Calculated properties

Q: What does SevenNet-l3i5 (machine-learned potential) give for TiWAl6 in P4/mmm?
A: The bulk modulus B0 is 129 GPa.

Q: What does PET-OMAD-S (machine-learned potential) give for LiAg2Al in Fm-3m?
A: The bulk modulus B0 is 80 GPa.

Task: estimate the PET-OMAD-S (machine-learned potential) result for HfZr2B6 in R-3m.
Answer: bulk modulus B0 227 GPa

Task: estimate the GGA-PBEsol result for NbMoN2 in Pmm2.
Answer: bulk modulus B0 358 GPa

Task: estimate the PET-OMat-S (machine-learned potential) result for HfZr3N4 in P4/mmm.
Answer: bulk modulus B0 240 GPa

Task: estimate the MACE-MPA-0 (machine-learned potential) result for TaWMo2 in P2/m.
Answer: bulk modulus B0 320 GPa

Experiment gives BN (zincblende, F-43m) at ambient pressure a bulk modulus of 382 GPa (angle-dispersive XRD).
Task: estimate the GGA-PBEsol result for BN in F-43m (at a pressure of 10 GPa).
Answer: bulk modulus B0 423 GPa

Task: estimate the PET-OMAD-S (machine-learned potential) result for Ge3C in P-4m2.
Answer: bulk modulus B0 103 GPa

Task: estimate the GGA-PBEsol result for KCaF3 in Pm-3m.
Answer: bulk modulus B0 53 GPa

Q: What does SevenNet-l3i5 (machine-learned potential) give for TiTa3Al2C2 in P3m1?
A: The bulk modulus B0 is 168 GPa.

Measurements on GeO2 (rutile type, P42/mnm) at ambient pressure find a bulk modulus of 250 GPa.
Task: estimate the GGA-PBEsol result for tetragonal GeO2 (at a pressure of 3 GPa).
Answer: bulk modulus B0 245 GPa

Q: What does PET-OMAD-S (machine-learned potential) give for MgZnSSe in P3m1?
A: The bulk modulus B0 is 58 GPa.

As measured, NbC (Fm-3m) has a bulk modulus of 300 GPa (ultrasonic).
Task: estimate the PET-OMAD-S (machine-learned potential) result for NbC in P-6m2.
Answer: bulk modulus B0 261 GPa

Q: What does GGA-PBEsol give for Mo3Ag in Pm-3m?
A: The bulk modulus B0 is 245 GPa.

Task: estimate the r²SCAN result for Ni3Ti2S2 in R-3m.
Answer: bulk modulus B0 137 GPa

Task: estimate the GGA-PBEsol result for Nb3CN2 in I4/mmm.
Answer: bulk modulus B0 321 GPa

Q: What does GGA-PBEsol give for HfPtSi in F-43m (-1.5% (111) biaxial strain)?
A: The bulk modulus B0 is 188 GPa.

Measurements on LiBr (Fm-3m) find a bulk modulus of 23.8 GPa (rocksalt, 293 K).
Task: estimate the GGA-PBE result for rock-salt LiBr in Fm-3m.
Answer: bulk modulus B0 26 GPa

Task: estimate the GGA-PBEsol result for half-Heusler ScAuSn.
Answer: bulk modulus B0 102 GPa

Task: estimate the GGA-PBEsol result for MgAg2Cd in Fm-3m.
Answer: bulk modulus B0 87 GPa

Task: estimate the GGA-PBEsol result for TiPtSi in F-43m.
Answer: bulk modulus B0 180 GPa

Q: What does GGA-PBEsol give for Ti2TaRu3 in P4/mmm?
A: The bulk modulus B0 is 245 GPa.

Q: What does GGA-PBEsol give for L12 Ag3Au?
A: The bulk modulus B0 is 133 GPa.

Q: What does GGA-PBE give for B2 WMo in Pm-3m?
A: The bulk modulus B0 is 286 GPa.

Task: estimate the PET-OMAD-S (machine-learned potential) result for MgZnSe2 in P-4m2.
Answer: bulk modulus B0 53 GPa

Q: What does PET-OMAD-S (machine-learned potential) give for GaAl2PAs2 in Cm?
A: The bulk modulus B0 is 71 GPa.

Measurements on unstrained BAs (zinc blende, F-43m) find a bulk modulus of 148 GPa.
Q: What does GGA-PBEsol give for zinc-blende BAs (+2.25% (001) biaxial strain)?
A: The bulk modulus B0 is 122 GPa.

As measured, BP (cubic, F-43m) at ambient pressure has a bulk modulus of 165 GPa.
Task: estimate the GGA-PBEsol result for zinc-blende BP (at a pressure of 10 GPa).
Answer: bulk modulus B0 206 GPa

Q: What does GGA-PBEsol give for zinc-blende SiGe in F-43m (-0.5% (001) biaxial strain)?
A: The bulk modulus B0 is 83 GPa.

Task: estimate the GGA-PBEsol result for Ti4CN3 in Pm-3m.
Answer: bulk modulus B0 295 GPa

Task: estimate the PET-OMAD-S (machine-learned potential) result for MgZnO2 in R-3m.
Answer: bulk modulus B0 175 GPa

Measurements on unstrained SiO2 (P42/mnm) find a bulk modulus of 316.1 GPa (single crystal, Hill average of measured single-crystal constants).
Task: estimate the GGA-PBEsol result for stishovite (SiO2) in P42/mnm (ε_[100] = +1%, uniaxial).
Answer: bulk modulus B0 287 GPa